First-principles data

Formula  Space group  System  Functional  Cell volume per atom [Å^3/atom]  observed
ordered Mg0.25Cd0.5Zn0.25O  P3m1  +1.2% isotropic strain within the (10-10) plane  SevenNet-l3i5 (machine-learned potential)  14.8  -
ordered Cd0.8Hg0.2Te  Imm2  +0.5% uniaxial deformation along [100]  LDA  33.3  -
SrNbSbS6  P312  -3% uniaxial strain along [0001]  PBEsol  24.4  -
Mn3Ni6InGa2  P-3m1  +1.2% isotropic strain within the (0001) plane  MACE-MPA-0 (machine-learned potential)  13.1  -
CaF2-type CoSi2  -  -1.2% isotropic strain within the (001) plane  PW91  12.7  unstrained CoSi2 (Fm-3m): volume 12.87 Å³/atom (diffraction)
CuAu-ordered GaAlAs2  P-4m2  -1.5% biaxial strain in the (001) plane  PBE  23.3  -
ordered GaTe0.75Se0.25  P-6m2  -  PBE+D3(BJ)  28.6  -
cubic perovskite RbZnF3  Pm-3m  +2% biaxial strain in the (110) plane  PBE+D3  15.1  unstrained RbZnF3 (P63/mmc): volume 14.50 Å³/atom (diffraction)